Calculated properties

B20 BeAu, point defect In_Au, In doping level: 25%; PBEsol; DOS within ~0.4 eV of E_F 0.223 states/eV per atom
Co3Fe (space group Pm-3m), (111) surface, 6.0 Å film; LDA (VWN); magnetization M 1.86 μB per atom
Ti4N4SO (space group No. 8); HSE06 (remark: doubtful: it includes the strain energy of another functional's geometry); ΔH_mix relative to Ti2N2O (Cmc21) and Ti2N2S (Cmc21) 3.547 meV atom⁻¹
MoSSe (space group P-3m1), sheet, 2 layers; PBE+D3(BJ); energy of cleavage 0.53 J m⁻²
VMoW2S8 (space group No. 25), point defect Al_W (site 2 of 2), 1 out of 4; PBE+D3(BJ); ΔE_sub 2.35 eV
(110)-oriented zinc selenide surface, 8.0 Å thin film; PBE; E_vac − E_CBM 3.53 eV; vs experimental value: electron affinity = 4.12 eV ((110) face, photoemission ionisation energy minus band gap)
Pb2SnS3 (space group No. 139); SevenNet-l3i5 (machine-learned potential); V/N 26.4 Å^3/atom
(10-10)-oriented PtRh surface (space group No. 166), 5.5 Å thin film; PBEsol; ⟨d_NN⟩ 2.612 angstrom; slab thickness d between the centres of the outermost atoms 4.539 angstrom; minimum interatomic distance 2.581 angstrom
Ru2LaSi2 (space group No. 139), point defect V_Si[0], 25-atom supercell, referenced to the pure elements; PET-OMat-S (machine-learned potential); defect formation enthalpy ΔH_f 4.40 eV
(100)-oriented AgLi4Cl5 surface (space group No. 139), 7.5 Å thin film; HSE06; ionization potential 7.31 eV
ordered Mg0.25Zn0.75O (space group No. 121), point defect Ga_Zn (site 1 of 2), 1 out of 12; vdW-DF; theoretical maximum gap around the Fermi energy 1.608 eV; theoretical gap between the highest occupied and lowest unoccupied levels 0.000 eV; vs experimental value: Mg0.25Zn0.75O (alloy, P63mc): band gap = 3.83 eV (film, optical absorption)
lithium niobate (space group No. 12); r2SCAN (remark: doubtful); m_e* 1.42 m_e
chalcopyrite MgSiP2 (space group I-42d), neutral Si-on-P antisite, 32-atom cell; r2SCAN; M_tot per cell 1 μB; maximum local spin moment 0.212 μB
MoW2S5Se (space group No. 8); r2SCAN+D3(BJ); ΔH_f -0.96 eV per atom
(100)-oriented NiPdGe surface (space group No. 31), 3.9 Å thin film; r2SCAN (remark: doubtful: it includes the strain energy of another functional's geometry); E_surf 1.50 J m⁻²
Nb5Hf3N8 (space group No. 38); PBE; DOS within ~0.4 eV of E_F 0.329 states/eV per atom